{"compound": "CsCl-type MgPd", "space_group": "Pm-3m", "method": "GGA-PBEsol", "volume [Å³ per atom]": 15.5, "measured": "volume = 15.19 Å³/atom (diffraction)"}
{"compound": "SnBiAuTe4", "system": "2D slab", "method": "PW91", "density of states within about 0.2 eV of the Fermi level [states/eV per atom]": 0.696}
{"compound": "NaCa3VO6", "space_group": "R-3c", "method": "PBE+U", "volume [Å³ per atom]": 12.4}
{"compound": "Nb3WO8", "space_group": "Immm", "method": "MS2", "density of states within about 0.4 eV of the Fermi level [states/eV per atom]": 0.441}
{"compound": "NaAgO4", "space_group": "P2/m", "method": "GGA-PBEsol", "remark": "doubtful", "energy of formation [eV per atom]": -0.46}
{"compound": "AgCu2VO4", "space_group": "C2/c", "method": "r²SCAN", "largest spin moment on one atom [μB]": 0.000}
{"compound": "Mg2Zn3O5", "space_group": "Cm", "system": "+0.5% uniaxial strain along [100]", "method": "LDA", "calculated smallest direct gap [eV]": 1.617, "measured": "Zn0.6Mg0.4O (alloy, wurtzite, P63mc): optical gap = 4.35 eV (film, 298 K, direct-gap plot, excitonic edge, barrier layer, optical transmittance)"}
{"compound": "WTe2", "system": "2D slab, -0.5% biaxial strain in its plane", "method": "Stillinger-Weber (force field)", "energy relative to the unstrained cell [meV/atom]": 0.602, "mean in-plane stress, positive in tension [N/m]": -0.528}